Calculations on wurtzite Si0.5Ge0.5 (under 1 GPa pressure) with GFN1-xTB (tight binding) yield a lowest ω_opt(Γ) (< 0 if imaginary) of 60.56 cm^-1. With SevenNet-l3i5 (machine-learned potential), we obtain for VRuCoSi3 (space group R3m) (at 6 GPa) a lowest ω_opt(Γ) (< 0 if imaginary) of 73.62 cm^-1. With PBEsol, we obtain for ceria (CeO2) (space group Fm-3m) (ε_biax = +1% in the (111) plane) a lowest ω_opt(Γ) (< 0 if imaginary) of 268.9 cm^-1, a directionally averaged lattice thermal conductivity κL at 300 K of 13.72 W m-1 K-1, a κph(300 K) perpendicular to the c axis of 13.29 W m-1 K-1, a lattice thermal conductivity κL along c at 300 K of 14.57 W m-1 K-1 and an average lattice thermal conductivity of the isotopically pure crystal at 300 K of 13.74 W m-1 K-1. In experiments on unstrained CeO2 (Fm-3m), the thermal conductivity is 11.5 W/(m K) (ceramic, 311 K, bulk density 6.20 g/cm3, not fully dense), the thermal conductivity is 12 W/(m K) (ceramic, 300 K) and the thermal conductivity is 11.5 W/(m K) (ceramic, 310.9 K, bulk density 6.20 g/cm3). Calculations on ordered In0.6Al0.4As (space group R3m) (+3% uniaxial deformation along [0001]) with PBEsol yield a lowest ω_opt(Γ) (< 0 if imaginary) of 33.65 cm^-1. With HISS+SOC, we obtain for CLaN2O2Y (space group P3m1) (under 10 GPa pressure) a lowest ω_opt(Γ) (< 0 if imaginary) of 107.0 cm^-1. With rVV10, we obtain for Hf2Se4TaTe2 (space group C2/m) a lowest ω_opt(Γ) (< 0 if imaginary) of 52.08 cm^-1. Calculations on Nb4Rh (space group I4/m) with HISS yield a lowest ω_opt(Γ) (< 0 if imaginary) of 129.9 cm^-1. Calculations on Cd3PbS4 (space group Cm) (ε_biax = +3% in the (100) plane) with MACE-MPA-0 (machine-learned potential) yield a lowest ω_opt(Γ) (< 0 if imaginary) of 22.17 cm^-1. Calculations on Rb2Na2HgAs2 (space group R-3m) with PBEsol yield a lowest ω_opt(Γ) (< 0 if imaginary) of 31.11 cm^-1. With HSE06, we obtain for IrMgNiSc (space group F-43m) a lowest ω_opt(Γ) (< 0 if imaginary) of 146.1 cm^-1. With r2SCAN+D3(BJ), we obtain for NiPtS4 (space group C2/m) a lowest ω_opt(Γ) (< 0 if imaginary) of 133.3 cm^-1. Calculations on Ba2IrO4 (space group I4/mmm) with r2SCAN yield a lowest ω_opt(Γ) (< 0 if imaginary) of 95.93 cm^-1. With r2SCAN, we obtain for monoclinic ZrO2 (space group P21/c) a lowest ω_opt(Γ) (< 0 if imaginary) of 102.2 cm^-1, a directionally averaged lattice thermal conductivity κL at 300 K of 10.42 W m-1 K-1 and an average lattice thermal conductivity of the isotopically pure crystal at 300 K of 10.53 W m-1 K-1. Experiment gives it a thermal conductivity of 7.1 W/(m K) (monoclinic, ceramic, 298 K, undoped). With MACE-MPA-0 (machine-learned potential), we obtain for Fe3In (space group Pm-3m) a lowest ω_opt(Γ) (< 0 if imaginary) of 104.6 cm^-1. With SG4, we obtain for GaSc2Zr (space group P4/mmm) a lowest ω_opt(Γ) (< 0 if imaginary) of 126.3 cm^-1. Calculations on zinc-blende SZn (space group F-43m) (-1% uniaxial deformation along [001]) with PBEsol yield a lowest ω_opt(Γ) (< 0 if imaginary) of 280.5 cm^-1, a direction-averaged optical dielectric constant of 6.063, a mean long-wavelength refractive index of 2.462 and a birefringence Δn (ne − no) of -0.011. Experimentally, unstrained SZn (F-43m) has a refractive index of 2.37 (at 589 nm). Experimentally, unstrained SZn (wurtzite, P63mc) has a size of the birefringence of 0.004 (single crystal, at 1400 nm). Experimentally, unstrained SZn (zincblende, F-43m) has an electronic permittivity of 5.07. With LDA, we obtain for clausthalite (PbSe) (+2.4% biaxial (110) strain at constant perpendicular cell length) a lowest ω_opt(Γ) (< 0 if imaginary) of -38.56 cm^-1. Calculations on GeK2MgO4 (space group I-4) with r2SCAN yield a lowest ω_opt(Γ) (< 0 if imaginary) of 92.63 cm^-1, a direction-averaged optical dielectric constant of 2.660, a mean long-wavelength refractive index of 1.631 and a birefringence Δn (ne − no) of -0.011. Calculations on BNi2 (space group P63/mmc) with AM05 yield a lowest ω_opt(Γ) (< 0 if imaginary) of 98.01 cm^-1. Calculations on Mg2S3SeZn2 (space group P3m1) (-1% uniaxial deformation along [11-20]) with r2SCAN yield a lowest ω_opt(Γ) (< 0 if imaginary) of 42.83 cm^-1, a direction-averaged optical dielectric constant of 4.737 and a mean long-wavelength refractive index of 2.176. With PBEsol, we obtain for HgMg4Se4Te (space group Imm2) a lowest ω_opt(Γ) (< 0 if imaginary) of 26.89 cm^-1. Calculations on AgNb8 (space group I4/mmm) (+1% biaxial (001) strain at constant perpendicular cell length) with PET-OMat-S (machine-learned potential) yield a lowest ω_opt(Γ) (< 0 if imaginary) of 94.28 cm^-1. With PBEsol, we obtain for ordered Sn0.6Si0.4 (space group R-3m) a lowest ω_opt(Γ) (< 0 if imaginary) of 30.38 cm^-1. Calculations on Ba2Bi3 (space group Immm) (-2% biaxial strain in the (001) plane) with MACE-MPA-0 (machine-learned potential) yield a lowest ω_opt(Γ) (< 0 if imaginary) of 36.91 cm^-1. Calculations on BaRhAsO6 (space group P312) (on the lattice of BaRhSbO6) with SevenNet-0+D3(BJ) (machine-learned potential) yield a lowest ω_opt(Γ) (< 0 if imaginary) of 81.57 cm^-1. Calculations on Ni2GeO4 (space group Fd-3m) with HSE06 yield a lowest ω_opt(Γ) (< 0 if imaginary) of 167.1 cm^-1. With MACE-MPA-0 (machine-learned potential), we obtain for ordered ZnGa0.5Al0.5 (space group C2/m) (under 12 GPa pressure) a lowest ω_opt(Γ) (< 0 if imaginary) of 65.80 cm^-1. Calculations on MgMo2O4 (space group Fd-3m) (under 9 GPa pressure) with r2SCAN yield a lowest ω_opt(Γ) (< 0 if imaginary) of -541.9 cm^-1. With HSE06, we obtain for Hf3P4Rh4Ti (space group P-43m) (using the Hf3TiRh4As4 cell parameters) a lowest ω_opt(Γ) (< 0 if imaginary) of 107.0 cm^-1. With PBEsol, we obtain for CdK4P2 (space group R-3m) a lowest ω_opt(Γ) (< 0 if imaginary) of 52.43 cm^-1, a directionally averaged lattice thermal conductivity κL at 300 K of 1.201 W m-1 K-1, a κph(300 K) perpendicular to the c axis of 1.229 W m-1 K-1, a lattice thermal conductivity κL along c at 300 K of 1.144 W m-1 K-1 and an average lattice thermal conductivity of the isotopically pure crystal at 300 K of 1.205 W m-1 K-1. With PBEsol, we obtain for NaTe (space group P-1) a lowest ω_opt(Γ) (< 0 if imaginary) of 61.88 cm^-1. Calculations on BrClILi3 (space group Cc) (ε_biax = -1.5% in the (100) plane) with r2SCAN yield a lowest ω_opt(Γ) (< 0 if imaginary) of 36.36 cm^-1, a direction-averaged optical dielectric constant of 2.786 and a mean long-wavelength refractive index of 1.669.